Simulation summary

HSE06 gives Zn3CoSe4 [P-4m2] a theoretical minimum direct band gap of 2.95 eV and a theoretical band gap with SOC of 2.94 eV.

HSE06 predicts that LuInO3 [P63cm] has a theoretical minimum direct band gap of 3.56 eV.

HSE06 gives Sr4Cu2MgTe2Se2F4 [P-4m2] a theoretical minimum direct band gap of 2.11 eV, a crystal density of 5.11 g/cm3 and an energy above the convex hull of competing phases of 58 meV atom⁻¹.

HSE06 gives Co3IrSb4S4 [R3] a theoretical minimum direct band gap of 1.73 eV.

HSE06 gives Ag2MgGeSe4 [I-4] a theoretical minimum direct band gap of 1.58 eV and a theoretical band gap with SOC of 1.52 eV.

HSE06 gives CaMg2MoO6 [R3] a theoretical minimum direct band gap of 3.90 eV.

HSE06 predicts that RbTaW2Se6 [P63/mcm] has a theoretical minimum direct band gap of 1.53 eV.

r2SCANh gives PtMoO4 [I-4] a theoretical minimum direct band gap of 2.62 eV, a crystal density of 6.21 g/cm3 and an energy above the convex hull of competing phases of 60 meV atom⁻¹.

HSE06 predicts that Cs3BaSrBiO6 [C2] has a theoretical minimum direct band gap of 2.93 eV and a theoretical band gap with SOC of 2.96 eV.

HSE06 gives TaVSiO7 [P213] a theoretical minimum direct band gap of 4.54 eV.

HSE06 predicts that (H3O)3Cd3(HCl)3I6ClF2 [Cm] has a theoretical minimum direct band gap of 3.49 eV and a theoretical band gap with SOC of 2.93 eV.

r2SCAN predicts that Ba2ZnS3 [Pnma] has a theoretical minimum direct band gap of 2.36 eV. When Ba2ZnS3 (Pnma) is measured, the band gap is 3.18 eV (powder, optical absorption spectrum).

HSE06 predicts that LiAl3SiB2O10 [Pc] has a theoretical minimum direct band gap of 8.81 eV.

HSE06 predicts that Sn2O3 [Pca21] has a theoretical minimum direct band gap of 2.74 eV and a theoretical band gap with SOC of 2.34 eV.

HSE06 gives CuNbO3 [C2/m] a theoretical minimum direct band gap of 2.25 eV and a theoretical band gap with SOC of 2.20 eV. Experimentally, it has a smallest direct gap of 2.09 eV (powder, diffuse reflectance) and a band gap of 2.0 eV (approximate value).

HSE06 gives K2ZnSi [Cmcm] a theoretical minimum direct band gap of 1.06 eV.

HSE06 predicts that Li5Al3Se6Br2 [I-43m] has a theoretical minimum direct band gap of 4.40 eV.

HSE06 gives Ag7RhC32N24 [P1] a theoretical minimum direct band gap of 3.68 eV.

HSE06 predicts that BeF2 [Cmcm] has a theoretical minimum direct band gap of 10.17 eV.

r2SCAN gives Sc2O2Te [P21/m] a theoretical minimum direct band gap of 1.75 eV.

HSE06 predicts that LuAsO4 [I41/a] has a theoretical minimum direct band gap of 5.87 eV.

r2SCAN+rVV10 predicts that GeSb2Te5 [Pnma] has a theoretical minimum direct band gap of 0.18 eV.

HSE06 gives HgMoO4 [C2/c] a theoretical minimum direct band gap of 3.84 eV.

HSE06 predicts that Cu3PSe4 [Pmn21] has a theoretical minimum direct band gap of 1.29 eV, a theoretical band gap with SOC of 1.25 eV, a crystal density of 5.36 g/cm3 and an energy above the convex hull of competing phases of -65 meV atom⁻¹. In experiments on it, the band gap is 1.35 eV (optical band gap) and the band gap is 1.4 eV (powder, 295 K, diffuse reflectance).